{"compound": "Ge5Si3", "space_group": "R3m, No. 160", "system": "+0.75% uniaxial strain along [0001]", "method": "B3PW91", "computed bandgap [eV]": 1.53}
{"compound": "MgGePBi", "space_group": "R3m, No. 160", "system": "+0.8% uniaxial strain along [1-100]", "method": "PBE+SOC", "mean Fermi velocity ⟨v_F⟩ [10⁵ m/s]": 6.732}
{"compound": "MoRe", "space_group": "P3m1, No. 156", "system": "at 4 GPa", "method": "PBE", "N(E) within ~0.2 eV of E_F [states/eV per atom]": 1.123, "mean Fermi velocity ⟨v_F⟩ [10⁵ m/s]": 3.718}
{"compound": "Mg5Se4Te", "space_group": "I-4m2, No. 119", "method": "PET-OMat-S+D3(BJ) (machine-learned potential)", "lowest zone-center optical phonon frequency (negative if imaginary) [cm⁻¹]": 39.26}
{"compound": "WZrGe2", "space_group": "P4/mmm, No. 123", "system": "at 5 GPa", "method": "LDA", "N(E) within ~0.2 eV of E_F [states/eV per atom]": 0.654, "mean Fermi velocity ⟨v_F⟩ [10⁵ m/s]": 4.284}
{"compound": "Pt3NiAl4", "space_group": "R3", "method": "PBEsol", "volume per atom [Å³/atom]": 13.9}
{"compound": "HfZr2TiO8", "space_group": "I-42m, No. 121", "system": "-1.5% uniaxial strain along [100]", "method": "PBEsol", "hole eff. mass (directional harmonic avg.) [mₑ]": 1.561, "strain energy [meV/atom]": 2.740, "applied uniaxial stress (σ > 0 for tension) [GPa]": -5.171}
{"compound": "CSi3", "space_group": "P-4m2", "system": "at 3 GPa", "method": "PET-OMAD-S (machine-learned potential)", "lowest zone-center optical phonon frequency (negative if imaginary) [cm⁻¹]": 214.8}
{"compound": "ZrSiO4", "space_group": "Cmmm", "system": "on the lattice of ZrGeO4", "method": "WC", "hole eff. mass (directional harmonic avg.) [mₑ]": 1.750}
{"compound": "GeSi2N4", "space_group": "Cc", "system": "-3% uniaxial strain along [001]", "method": "HSE06@PBE", "computed minimum direct band gap [eV]": 5.013}
{"compound": "Rb2CdSe2O6", "space_group": "R-3m", "measured": "volume = 17.07 Å³/atom (298 K, diffraction)", "method": "revTPSS", "volume per atom [Å³/atom]": 17.5}
{"compound": "ZrTaNbN3", "space_group": "Imm2", "method": "PBE", "volume per atom [Å³/atom]": 11.2}
{"compound": "ScInGa2O6", "space_group": "P-3m1, No. 164", "system": "+2% biaxial strain in the (0001) plane", "method": "PBEsol", "relative change in the (0001) interplanar spacing [%]": -2.019}
{"compound": "B2 CoGa", "space_group": "Pm-3m, No. 221", "system": "-3.6% uniaxial strain along [110], other dimensions held", "method": "WC", "N(E) within ~0.2 eV of E_F [states/eV per atom]": 0.594, "mean Fermi velocity ⟨v_F⟩ [10⁵ m/s]": 2.780}
{"compound": "TiAg", "space_group": "P4/nmm, No. 129", "method": "PBE+SOC", "computed bandgap [eV]": 0.00}
{"compound": "orthorhombic tridymite (silica)", "space_group": "C222_1, No. 20", "system": "-1.2% uniaxial strain along [100]", "measured": "unstrained SiO2 (phase not stated): static permittivity = 3.9", "method": "PBE", "static ε_r": 4.0}